Calculated properties

| Formula | Space group | Method | Result | measured |
|---|---|---|---|---|
| monoclinic As₃Mg₂PSi₂ | C2 | r²SCAN | elastic modulus c46 4.6 GPa | - |
| KBiP2Se6 | P21 | r²SCAN+rVV10 and r²SCAN | elastic modulus c46 2.4 GPa | - |
| chalcopyrite AgGaSe₂ | - | r²SCAN | elastic modulus c11 76.8 GPa; elastic modulus c12 50.5 GPa; elastic modulus c13 50.2 GPa; elastic modulus c33 66.8 GPa; elastic modulus c44 20.5 GPa; elastic modulus c66 27.1 GPa | C11 = 80.1 GPa (inelastic neutron scattering), C12 = 51.6 GPa (inelastic neutron scattering), C13 = 52.6 GPa (inelastic neutron scattering), C33 = 70.7 GPa (inelastic neutron scattering), C44 = 21.2 GPa (inelastic neutron scattering), C66 = 24.7 GPa (inelastic neutron scattering) |
| half-Heusler ErAuSn | F-43m | r²SCAN | elastic modulus c11 150 GPa; elastic modulus c12 66.2 GPa; elastic modulus c44 54.8 GPa | - |
| orthorhombic GeO₄PbSr | P2₁2₁2₁ | r²SCAN | elastic modulus c11 115 GPa; elastic modulus c12 29.2 GPa; elastic modulus c13 49.9 GPa; elastic modulus c22 105 GPa; elastic modulus c23 37.1 GPa; elastic modulus c33 136 GPa | - |
| ZnBe2Se3 | Cc | r²SCAN | elastic modulus c44 40.7 GPa; elastic modulus c55 39.8 GPa; elastic modulus c66 49.6 GPa; elastic modulus c15 13.2 GPa; elastic modulus c25 -12.4 GPa; elastic modulus c35 0.8 GPa | - |
| trigonal CaMnO₆Te | P312 | r²SCAN+U and HSE06 | elastic modulus c11 271 GPa; elastic modulus c12 112 GPa; elastic modulus c13 61.7 GPa; elastic modulus c33 130 GPa; elastic modulus c44 49.5 GPa; elastic modulus c15 -14.6 GPa | - |
| orthorhombic CsIMoO₆ | Pna2₁ | r²SCAN | elastic modulus c44 21.8 GPa; elastic modulus c55 18.2 GPa; elastic modulus c66 13.2 GPa | - |
| orthorhombic MgP₂Si | Pna2₁ | r²SCAN | elastic modulus c11 125 GPa; elastic modulus c12 65.1 GPa; elastic modulus c13 37.7 GPa; elastic modulus c22 130 GPa; elastic modulus c23 53.6 GPa; elastic modulus c33 142 GPa | - |
| grattarolaite (Fe3O3(PO4)) | R3m | r²SCAN+U and HSE06 | elastic modulus c11 205 GPa; elastic modulus c12 110 GPa; elastic modulus c13 131 GPa; elastic modulus c33 266 GPa; elastic modulus c44 63.8 GPa; elastic modulus c14 -10.4 GPa | - |
| orthorhombic AsCa₂MgSb | Cmc2₁ | r²SCAN+rVV10 and r²SCAN | elastic modulus c11 100 GPa; elastic modulus c12 29.9 GPa; elastic modulus c13 31.6 GPa; elastic modulus c22 75.5 GPa; elastic modulus c23 23.4 GPa; elastic modulus c33 64.8 GPa | - |
| monoclinic Bi₃MnO₇ | Pm | r²SCAN+U and HSE06 | elastic modulus c11 131 GPa; elastic modulus c12 53.5 GPa; elastic modulus c13 62.0 GPa; elastic modulus c22 204 GPa; elastic modulus c23 60.7 GPa; elastic modulus c33 157 GPa | - |
| Al3CrS6 | R3 | r²SCAN and HSE06 | elastic modulus c11 173 GPa; elastic modulus c12 47.8 GPa; elastic modulus c13 35.1 GPa; elastic modulus c33 138 GPa; elastic modulus c44 40.2 GPa; elastic modulus c14 0.3 GPa | - |
| tetragonal CdMgTe₄Zn₂ | I4̄2m | r²SCAN+rVV10 and r²SCAN | elastic modulus c11 59.5 GPa; elastic modulus c12 38.2 GPa; elastic modulus c13 38.6 GPa; elastic modulus c33 63.7 GPa; elastic modulus c44 23.5 GPa; elastic modulus c66 25.5 GPa | - |
| half-Heusler ErPtSb | - | r²SCAN | elastic modulus c11 183 GPa; elastic modulus c12 78.0 GPa; elastic modulus c44 58.3 GPa | - |
| tetragonal Ga₂SiTe | I4̄2d | r²SCAN+rVV10 and r²SCAN | elastic modulus c11 92.4 GPa; elastic modulus c12 43.3 GPa; elastic modulus c13 42.3 GPa; elastic modulus c33 96.1 GPa; elastic modulus c44 45.0 GPa; elastic modulus c66 44.8 GPa | - |
| SrLaAlO4 | I4mm | r²SCAN | elastic modulus c11 267 GPa; elastic modulus c12 96.8 GPa; elastic modulus c13 117 GPa; elastic modulus c33 258 GPa; elastic modulus c44 92.6 GPa; elastic modulus c66 119 GPa | - |
| rhombohedral Bi₂MgMnO₆ | R3 | r²SCAN+U and HSE06 | elastic modulus c11 234 GPa; elastic modulus c12 111 GPa; elastic modulus c13 51.2 GPa; elastic modulus c33 169 GPa; elastic modulus c44 57.1 GPa; elastic modulus c14 12.2 GPa | - |
| orthorhombic O₇Ti₂Zn₃ | Cmc2₁ | r²SCAN | elastic modulus c11 305 GPa; elastic modulus c12 118 GPa; elastic modulus c13 141 GPa; elastic modulus c22 271 GPa; elastic modulus c23 91.5 GPa; elastic modulus c33 280 GPa | - |
| monoclinic As₃GaO₉ | Cc | r²SCAN | elastic modulus c11 106 GPa; elastic modulus c12 52.0 GPa; elastic modulus c13 25.8 GPa; elastic modulus c22 123 GPa; elastic modulus c23 35.4 GPa; elastic modulus c33 77.6 GPa | - |
| Ag2CdSiSe2S2 | C2 | r²SCAN | elastic modulus c44 21.8 GPa; elastic modulus c55 14.7 GPa; elastic modulus c66 20.3 GPa; elastic modulus c15 -3.1 GPa; elastic modulus c25 -0.3 GPa; elastic modulus c35 4.2 GPa | - |
| monoclinic MgO₉P₃ | Cc | r²SCAN and HSE06 | elastic modulus c44 40.5 GPa; elastic modulus c55 31.5 GPa; elastic modulus c66 43.6 GPa; elastic modulus c15 -14.3 GPa; elastic modulus c25 -1.8 GPa; elastic modulus c35 -11.8 GPa | - |
| rhombohedral B₇ClO₁₃Zn₃ boracite | - | r²SCAN | elastic modulus c11 298 GPa; elastic modulus c12 97.3 GPa; elastic modulus c13 82.1 GPa; elastic modulus c33 252 GPa; elastic modulus c44 94.3 GPa; elastic modulus c14 -10.9 GPa | - |
| tetragonal EuGe₄In₂Ir₄ | I4̄2m | PBEsol+U | elastic modulus c11 260 GPa; elastic modulus c12 63.8 GPa; elastic modulus c13 111 GPa; elastic modulus c33 242 GPa; elastic modulus c44 97.6 GPa; elastic modulus c66 66.3 GPa | - |
| monoclinic SeTe₂Zn₃ | Cc | r²SCAN+rVV10 and r²SCAN | elastic modulus c46 -9.2 GPa | - |
| rhombohedral BiMg₂O₆Sb | R3 | r²SCAN | elastic modulus c15 15.5 GPa | - |
| tetragonal ordered Sn₀.₂₅Ge₀.₂₅Si₀.₅ | I4̄2d | r²SCAN | elastic modulus c11 124 GPa; elastic modulus c12 47.2 GPa; elastic modulus c13 47.6 GPa; elastic modulus c33 122 GPa; elastic modulus c44 62.9 GPa; elastic modulus c66 62.8 GPa | - |
| orthorhombic Na₂PdS₂ | Cmc2₁ | r²SCAN | elastic modulus c44 22.7 GPa; elastic modulus c55 10.5 GPa; elastic modulus c66 17.7 GPa | - |
| orthorhombic CsS₄SiTm | P2₁2₁2₁ | r²SCAN+rVV10 and r²SCAN | elastic modulus c11 64.0 GPa; elastic modulus c12 16.8 GPa; elastic modulus c13 10.7 GPa; elastic modulus c22 80.7 GPa; elastic modulus c23 11.7 GPa; elastic modulus c33 52.7 GPa | - |
| Ti3SnO8 | P2 | r²SCAN | elastic modulus c44 89.5 GPa; elastic modulus c55 124 GPa; elastic modulus c66 82.5 GPa; elastic modulus c15 -3.0 GPa; elastic modulus c25 -9.7 GPa; elastic modulus c35 0.7 GPa | - |
| MgGa2S4 | I-4 | r²SCAN | elastic modulus c11 63.4 GPa; elastic modulus c12 28.5 GPa; elastic modulus c13 37.8 GPa; elastic modulus c33 62.7 GPa; elastic modulus c44 37.1 GPa; elastic modulus c66 30.6 GPa | - |
| rhombohedral BiO₃Sc | R3c | r²SCAN | elastic modulus c11 183 GPa; elastic modulus c12 87.4 GPa; elastic modulus c13 31.1 GPa; elastic modulus c33 123 GPa; elastic modulus c44 38.2 GPa; elastic modulus c14 18.9 GPa | - |